| Crystal | Symmetry | Case | Method | Remark | Formation energy from the elements [eV per atom] | measured |
|---|---|---|---|---|---|---|
| matteuccite (NaH3SO5) | - | - | PBEsol | - | -1.5 | formation enthalpy = -339.2 kcal/mol (298 K) |
| ilmenite-type LiNbO3 | R-3 | - | r²SCAN | doubtful: it includes the strain energy of another functional's geometry | -2.8 | LiNbO3 (rhombohedral, R3c): formation enthalpy = -1342 kJ/mol (powder, 298 K, oxide melt solution calorimetry with thermochemical cycle) |
| InGaSb2 | P3m1 | - | PET-MAD-S 1.6 (machine-learned potential) | - | -0.2 | - |
| W2Mo2Se6TeS | - | freestanding sheet | MACE-MPA-0 (machine-learned potential) | - | -0.6 | - |
| CaBe2AsP | C2/m | - | r²SCAN | doubtful: it includes the strain energy of another functional's geometry | -0.8 | - |
| GeC3Si16 | P1 | - | SevenNet-l3i5 (machine-learned potential) | - | 0.1 | - |
| TiW3Fe8 | P3m1 | - | r²SCAN | doubtful: it includes the strain energy of another functional's geometry | 0.4 | - |
| BAl3Sb2As2 | Amm2 | - | r²SCAN | - | -0.1 | - |
| Pd3PtGeSi3 | Pm | - | PBEsol | - | -0.6 | - |
| ScNbB2 | Pmn21 | - | PET-MAD-S 1.6 (machine-learned potential) | - | -0.8 | - |
| Au2S3 | Fdd2 | - | PBE+D3 | doubtful: it includes the strain energy of another functional's geometry | 0.1 | - |
| Ga4Al3InSb8 | R3m | - | LDA | - | -0.1 | - |
| 2H-WSSe | P63mc | sheet, 1 layer | LDA | doubtful: it includes the strain energy of another functional's geometry | -0.8 | - |
| CdHgZn2S4 | R3m | - | LDA | doubtful: it includes the strain energy of another functional's geometry | -0.7 | - |
| In2AlAsSb2 | Imm2 | - | PET-OMAD-S (machine-learned potential) | - | -0.1 | - |
| L12 Fe3Ga | Pm-3m | - | PBE | - | -0.1 | - |